Simulation summary

CdHgSe2 (space group Pmn21) by Stillinger-Weber (force field) => volume 28 Å³ per atom
Cr3Si-type Nb$_3$Al by DFT (LDA) => volume 17 Å³ per atom
SnZnSSe (space group P3m1) by PBE+D3(BJ) => volume 27 Å³ per atom
As (space group Pm$\bar{3}$m, no. 221) by DFT-PBE => volume 20 Å³ per atom [experimental value: As (R-3m): volume 21.52 Å³/atom (299 K, diffraction)]
Si$_2$CGe (space group P3m1, no. 156) by DFT-r2SCAN => volume 15 Å³ per atom
BaSrHf2O6 (space group Imm2) by DFT-PBEsol => volume 14 Å³ per atom
Na$_2$TaNbO$_6$ (space group R3, no. 146) by DFT-PBEsol => volume 12 Å³ per atom
NbP (space group I41md) by PET-MAD-S 1.6 (machine-learned potential) => volume 16 Å³ per atom
zinc-blende GaAs (space group F-43m) by DFT-PBE => volume 24 Å³ per atom [experimental value: volume 22.59 Å³/atom (diffraction)]
KRbCu2Cl3Br3 (space group Cm) by PET-OMat-S (machine-learned potential) => volume 29 Å³ per atom
diamond cubic Si by DFT-PBE => volume 20 Å³ per atom [experimental value: volume 20.02 Å³/atom (diffraction)]
Sb$_2$RuFeO$_6$ (space group R3, no. 146) by DFT-PBEsol => volume 12 Å³ per atom
W$_3$Ru$_3$Al$_2$Si (space group P$\bar{6}$, no. 174) by DFT-PBE => volume 15 Å³ per atom
Al$_6$NP$_2$As$_3$ (space group Cm, no. 8) by PET-MAD-S 1.6 (machine-learned potential) => volume 20 Å³ per atom
defect stannite HgIn$_2$Te$_4$ by DFT-r2SCAN => volume 36 Å³ per atom [experimental value: HgIn2Te4 (I-4): volume 33.81 Å³/atom (diffraction)]
SnIn$_2$GeO$_6$ (space group R3, no. 146) by SevenNet-0 (machine-learned potential) => volume 13 Å³ per atom